Calculations on Pb2MoO5 (C2/m) (+3% uniaxial strain along [100]) with optB88-vdW yield a calculated E_gap of 2.76 eV. Measurements on unstrained Pb2MoO5 (C2/m) find a band gap of 4.25 eV (single crystal, optical absorption edge).
Calculations on MoW2Si6 (Fmmm) (+1.6% uniaxial strain along [010]) with PBE yield a calculated E_gap of 0.00 eV.
With WC, we obtain for Na2SnWO6 (R-3) (+1.5% biaxial strain in the (0001) plane) a calculated E_gap of 2.74 eV.
With LDA, we obtain for a two-dimensional crystal of molybdenum ditelluride (+2% uniaxial strain in its plane, at right angles to a shortest lattice vector, other dimensions held) a calculated E_gap of 0.00 eV.
With PBE0@PBE, we obtain for Sn2S3Se (P3m1) a calculated E_gap of 1.94 eV.
Calculations on MoZrN2 (P-3m1) with HSEsol yield a calculated E_gap of 0.00 eV.
Calculations on ordered MgSn0.5Si0.5O3 (R3) with PBE0@PBE yield a calculated E_gap of 6.04 eV.
With HSE06, we obtain for PtSnS4 (P2/m) (on the lattice of TiPtS4) a calculated E_gap of 1.88 eV.
With PBEsol, we obtain for FeLi2S3 (C2/m) a calculated E_gap of 0.00 eV.
With SCAN, we obtain for Zr3TiO6Se2 (Pm) (at 6 GPa) a calculated E_gap of 1.12 eV.
Calculations on ordered Sc0.25In0.5Ga0.25N (Cmmm) (+2.4% biaxial strain in the (001) plane) with PBE yield a calculated E_gap of 0.21 eV.
With PW91, we obtain for PbSn2In3Li2 (Pmmm) (+1.5% biaxial strain in the (001) plane, other dimensions held) a calculated E_gap of 0.00 eV.
With r²SCAN0, we obtain for CuTaS3 (Pnma) (+1% biaxial strain in the (001) plane) a calculated E_gap of 2.04 eV. Experiment gives CuTaS3 (Pnma) an optical gap of 1.0 eV (roughly, at an unstated temperature, by diffuse reflectance, on a powder).
With HSEsol, we obtain for rocksalt tin telluride (Fm-3m) a calculated E_gap of 0.00 eV. Measurements on it find a band gap of 0.3 eV (rock-salt, 0 K, direct).
Calculations on MgNb2O6 (P42/mnm) (-1.5% biaxial strain in the (001) plane, other dimensions held) with PBEsol yield a calculated E_gap of 2.31 eV. Measurements on unstrained MgNb2O6 (Pbcn) find an optical gap of 4.2 eV (single crystal, 15 K, optical absorption edge).
With PBEsol, we obtain for CuCo2 (P4/mmm) a calculated E_gap of 0.00 eV.
With LDA, we obtain for alpha-LiAlO2 (R-3m) a calculated E_gap of 6.06 eV.
Calculations on ordered Ba0.5Sr0.5Hf0.5Ti0.5O3 (Pmmm) with HSE06 yield a calculated E_gap of 3.76 eV.
With r²SCAN+D3(BJ), we obtain for GeSiO4 (C2/m) (at 6 GPa) a calculated E_gap of 4.03 eV.
With PBEsol, we obtain for Si5C3 (P-43m) (+3% biaxial strain in the (001) plane, other dimensions held) a calculated E_gap of 0.00 eV.
With LDA, we obtain for CoMnAs4 (P2/m) a calculated E_gap of 0.00 eV.
Calculations on gamma-copper(I) iodide (F-43m) with GW (G₀W₀@PBE) yield a calculated E_gap of 2.12 eV. Measurements on CuI (F-43m) find a band gap of 3.06 eV (sphalerite, 298 K).
With r2SCAN, we obtain for PtCu2 (P-3m1) a calculated E_gap of 0.00 eV.
With rev-vdW-DF2, we obtain for B6N5P (R32) a calculated E_gap of 1.78 eV.